formula & symmetry & system & method & remark & result & observed \\
\hline
Ca2SbI & P3m1 & - & AM05 & - & cell volume per atom 38.2 Å³/atom & - \\
Heusler MnCo$_2$Si & - & - & PBEsol & - & Debye temperature from elastic constants 592.2 K & Debye temperature 520 K (calorimetric, low-temperature specific heat) \\
C$_{14}$H$_{12}$N$_2$O$_4$ & P-1 & at 3 GPa & r2SCAN+D3(BJ) & doubtful & average electron effective mass 3.97 m0 & - \\
Ti$_2$MnIr$_2$NiAl$_2$ & P-4m2 & - & PBEsol+SOC & - & mean density of states in a window of roughly ±0.2 eV centred on E$_F$ 0.438 states/eV per atom & - \\
CsInI3 (cesium indium iodide) & R-3 & - & LDA & doubtful: it includes the strain energy of another functional's geometry & ΔH$_f$ -1.23 eV/atom & - \\
WIn$_2$OF$_5$ & I4mm & - & LDA & - & mean density of states in a window of roughly ±0.2 eV centred on E$_F$ 0.602 states/eV per atom & - \\
GaAl$_2$Sb$_3$ & P6$_3$mc & - & LDA & doubtful: it includes the strain energy of another functional's geometry & ΔH$_f$ -0.13 eV/atom & - \\
Mg3AsCl3 & Pm & - & r²SCAN & - & cell volume per atom 28.5 Å³/atom & - \\
Ga4Al3NAs6 & R3m & - & TASK & - & average electron effective mass 0.18 m0 & - \\
LaO2 & C2/m & - & PBEsol & - & Debye temperature from elastic constants 397.6 K & - \\
GaBr$_2$ & C2/m & - & rev-vdW-DF2 & - & average electron effective mass 0.37 m0 & - \\
Pb3SnSe2Te2 & P4/mmm & - & PBEsol & - & ΔH$_f$ -0.40 eV/atom & - \\
Mo2W2PdPt7 & Pmm2 & -1.5% biaxial strain in the (001) plane & EAM (force field) & - & cell volume per atom 15.6 Å³/atom & - \\
hexagonal ZrO & P-62m & - & MACE-MPA-0 (machine-learned potential) & - & ΔH$_f$ -2.46 eV/atom & - \\
perovskite FeTiO$_3$ & - & - & M06-2X & not the ground state & magnetic moment per atom 0.80 μ_B/atom & - \\
Mg$_2$Hg$_2$S$_3$Se & R3m & - & HSE06 & - & calculated bandgap energy 1.15 eV & - \\
Pb2CdSnS4 & P4mm & - & PBEsol & without LO-TO splitting & highest optical phonon frequency at Γ 257 1/cm & - \\
CdZn4S2Se3 & Imm2 & - & PET-OMat-S (machine-learned potential) & - & bulk modulus 57 GPa & - \\
TiPt$_3$Al$_5$ & Imm2 & +3% uniaxial strain along [100] & r²SCAN & - & a 4.345 Å; length of lattice vector b 12.37 Å; unit-cell edge length c 5.905 Å; crystallographic density D$_x$ 8.035 g/cm^3; mean nearest-neighbour (NN) spacing 2.556 Å; smallest first-neighbour distance of titanium 2.554 Å & - \\
B2AsBi & R3m & -1% uniaxial strain along [11-20] & PBEsol & - & energy relative to the unstrained structure 1.102 meV atom⁻¹; axial stress under uniaxial loading (tensile positive) -2.114 GPa & - \\
CsMnBr$_3$ & P6$_3$/mmc & -2% biaxial strain in the (0001) plane & PET-OMat-S (machine-learned potential) & not the ground state & energy relative to the unstrained structure 2.540 meV atom⁻¹; average in-plane stress (tensile positive) -0.610 GPa & - \\
HfZr2Ni4As4 & Pm & - & r²SCAN & - & crystallographic density D$_x$ 8.444 g/cm^3; mean nearest-neighbour (NN) spacing 2.460 Å; a 6.432 Å; length of lattice vector b 3.806 Å; unit-cell edge length c 7.193 Å; β (conventional cell) 90.13 degrees & - \\
Mn$_3$Sn & Fm-3m & -1.5% uniaxial strain along [001] & PBEsol+DMFT & not the ground state & calculated bandgap energy 0.00 eV & unstrained Mn3Sn (P63/mmc): band gap 0 eV (a metal, no gap) \\
Sn$_3$Br$_2$I$_4$ & P-3m1 & - & SOGGA & - & average electron effective mass 0.37 m0 & - \\
Sc$_4$RhAg$_3$ & P4/mmm & - & AM05 & - & mean density of states in a window of roughly ±0.2 eV centred on E$_F$ 0.881 states/eV per atom & - \\
Zn$_2$CuGaSe$_4$ & Pmm2 & - & MACE-MPA-0 (machine-learned potential) & - & energy relative to the ordered I-42m structure 43.54 meV atom⁻¹ & - \\
AlW$_3$ & Immm & - & MS1 & - & cell volume per atom 15.4 Å³/atom & - \\
Ba$_5$V$_5$O$_{14}$ & P-3m1 & at 4 GPa & PET-OMat-S (machine-learned potential) & - & cell volume per atom 14.6 Å³/atom & - \\
Ga$_3$AlPAs$_3$ & Pmm2 & - & GW (G0W0@HSE06) & - & calculated minimum vertical band gap 2.197 eV & - \\
Mn$_2$CrSnS$_6$ & R3 & - & SevenNet-0 (machine-learned potential) & - & bulk modulus 44 GPa & - \\
α-Bi$_2$Se$_3$ & - & - & r2SCAN+D3(BJ) & - & cell volume per atom 29.0 Å³/atom & volume 28.38 Å³/atom (diffraction) \\
WTa$_2$Mo$_2$C$_5$ & R3m & - & PET-OMAD-S (machine-learned potential) & - & C$_{44}$ 192.5 GPa; Voigt-Reuss-Hill Poisson ratio ν$_{VRH}$ 0.314; polycrystalline P-wave velocity 6.346 km/s; transverse wave speed c$_T$ in a polycrystalline solid 3.302 km/s; Debye temperature from elastic constants 502.4 K & - \\